{"compound": "HfPtS4", "space_group": "P2/m", "system": "biaxially strained by +0.8% in the (100) plane", "method": "PBE+D3(BJ)", "longest Pt–neighbour distance in the first coordination sphere [angstrom]": 2.440, "(100) out-of-plane strain [%]": -0.689}
{"compound": "Nb3CN2", "space_group": "Pmmn", "method": "PET-OMAD-S (machine-learned potential)", "V/N [Å^3/atom]": 11}
{"compound": "W2TeMoO12", "space_group": "Pmmm", "system": "3 GPa", "method": "GGA-PBEsol", "lattice constant a [angstrom]": 3.781, "cell parameter along the b axis [angstrom]": 7.556, "c [angstrom]": 7.560, "ρ [g/cm³]": 6.021, "mean nearest-neighbor separation [angstrom]": 1.887, "shortest bond length from Te to its first coordination sphere [angstrom]": 1.891}
{"compound": "Mg3SeTe2", "space_group": "P3m1", "method": "GGA-PBE", "ρ [g/cm³]": 3.542, "mean nearest-neighbor separation [angstrom]": 2.702, "lattice constant a [angstrom]": 4.477, "c [angstrom]": 10.99, "average Mg-site bond length (4 nearest neighbors) [angstrom]": 2.746}
{"compound": "Ag3Sn", "space_group": "Pm-3m", "measured": "Ag3Sn (Pmmn): volume = 18.49 Å³/atom (diffraction)", "method": "PET-MAD-S 1.6 (machine-learned potential)", "V/N [Å^3/atom]": 19}
{"compound": "TiSiO4", "space_group": "Cmmm", "method": "GGA-PBEsol", "Hill-averaged shear modulus GH [GPa]": 149.6, "Young's modulus (Voigt–Reuss–Hill average) [GPa]": 375.8}
{"compound": "Co3PtTe4", "space_group": "P2/m", "method": "GGA-PBE", "formation energy [eV/atom]": -0.1}
{"compound": "Cu2BiSbS4", "space_group": "P21/m", "system": "-1.2% strain applied along the [010] axis", "method": "GGA-PBE", "electron band mass [m₀]": 0.48}